Calculated properties

WSSe, sheet, in-plane εxx = εyy = -0.75% | MACE-MPA-0 (machine-learned potential) | lowest optical phonon frequency at Γ (imaginary shown as negative): 177.4 cm^-1
CoBi2Te4 [R-3m] | LDA | magnetic moment: 0.0 Bohr magnetons per atom
monoclinic CuAlSi₂O₆ [C2/c] | PBE | E_form: -2.3 eV atom⁻¹
orthorhombic HfGeO₄ [Pmmn] | PBEsol | average volume per atom: 10 A^3/atom; vs experiment: HfGeO4 (I41/a): volume 10.34 Å³/atom (diffraction)
trigonal PbSiGe₂ [P3m1], uniaxial strain ∥ [11̄00]: -0.8% | MACE-MPA-0 (machine-learned potential) | elastic strain energy: 0.305 meV atom⁻¹ | applied uniaxial stress (σ > 0 for tension): -0.459 GPa
orthorhombic In₂Ga₂SeTe₃ [Fmm2] | PET-OMat-S (machine-learned potential) | average volume per atom: 30 A^3/atom
BaPbHf2O6 [P4/mmm], +1.8% shear strain between [100] and [001] | r²SCAN (remark: doubtful) | CBM effective mass: 0.82 m_e
monoclinic palladium nickel germanide Pd₃NiGe₄ [Pm], under 5 GPa pressure | RPBE | average volume per atom: 16 A^3/atom
tetragonal Fe₂CoAl intermetallic [P4/mmm] | PBE | lattice constant a: 3.554 angstrom | cell parameter along the c axis: 3.776 angstrom | mass density: 6.878 g cm⁻³ | mean NN distance: 2.513 angstrom
hexagonal silver magnesium oxide Ag₆MgO₄ [P6₃mc] | MACE-MPA-0 (machine-learned potential) | average volume per atom: 15 A^3/atom
rutile GeO2 [P42/mnm], started as Pnnm | r2SCAN+D3(BJ) (remark: doubtful: it includes the strain energy of another functional's geometry) | E_form: -1.9 eV atom⁻¹; vs experiment: formation enthalpy -580.2 kJ/mol (crII, 298.15 K)
rhombohedral yttrium zinc oxide Y₂ZnO₄ [R3m], (112̄0) in-plane biaxial strain of -4.5% | PBE | average volume per atom: 14 A^3/atom